With DFT-LDA, we obtain for LiO [P42/mmc] a V/N of 10.2 A^3/atom. Experimentally, LiO (P63/mmc) has a volume of 8.37 Å³/atom (diffraction). With AM05, we obtain for CoPd [R-3m] a V/N of 12.7 A^3/atom. Calculations on PdPtSbCd [P3m1] with PET-MAD-S 1.6 (machine-learned potential) yield a V/N of 20.3 A^3/atom. Calculations on corundum-type dititanium trioxide (+0.5% biaxial strain parallel to (10-10)) with GGA-PBEsol yield a V/N of 10.2 A^3/atom. As measured, unstrained Ti2O3 (R-3c) has a volume of 10.44 Å³/atom (diffraction). With SCAN, we obtain for rocksalt zirconium(IV) carbide (pressurized to 20 GPa) a V/N of 12.1 A^3/atom. Measurements on ZrC (Fm-3m) at ambient pressure find a volume of 12.98 Å³/atom (298 K, diffraction). Calculations on Ga3N2P [P3m1] (-1% biaxial strain parallel to (0001)) with PET-OMAD-S (machine-learned potential) yield a V/N of 13.7 A^3/atom. With SevenNet-l3i5 (machine-learned potential), we obtain for HfSi3O8 [C2/m] a V/N of 9.1 A^3/atom. With PET-OMat-S (machine-learned potential), we obtain for TlGeI3 [R3m] a V/N of 46.4 A^3/atom. With MACE-MPA-0 (machine-learned potential), we obtain for Sn2STe [P4/mmm] (pressurized to 1 GPa) a V/N of 28.5 A^3/atom. Calculations on HfZr3O8 [P-4m2] (-0.75% biaxial strain parallel to (001)) with GGA-PBE yield a V/N of 11.4 A^3/atom. With GFN1-xTB (tight binding), we obtain for SnSi [Pmma] (Pmm2 order with 50% unlike pairs) a V/N of 26.9 A^3/atom. Calculations on rocksalt manganese monotelluride with DFT-LDA (remark: not the ground state) yield a V/N of 20.4 A^3/atom. When it is measured, the volume is 26.73 Å³/atom (diffraction).